formula  space group  theory  cell volume per atom [Å³/atom]  observed
Ti-Ni compound Ti₃Ni₄  P6̄m2, hexagonal  DFT-r2SCAN  12.7  Ti3Ni4 (R-3): volume = 13.03 Å³/atom (293 K, diffraction)
cesium barium antimonide (CsBaSb)  P4/nmm, tetragonal  r2SCAN+rVV10  51.6  -
V2O5  C2/m  DFT-r2SCAN  13.8  volume = 12.42 Å³/atom (diffraction)
barium manganese oxide (Ba₅Mn₂O₉)  Imm2, orthorhombic  PBE+U  16.5  -
Y-Ni-Al compound YNiAl₂  Cmcm, orthorhombic  DFT-r2SCAN  17.7  -
manganese iron silicide (MnFeSi)  Pnma, orthorhombic  DFT-r2SCAN  12.2  -
Fe₂OCl₄  C2/m, monoclinic  DFT-r2SCAN  27.0  -
cesium mercury bromide (CsHgBr₃)  P6₃/mmc, hexagonal  r2SCAN+rVV10  34.3  CsHgBr3 (P32): volume = 37.04 Å³/atom (296 K, diffraction)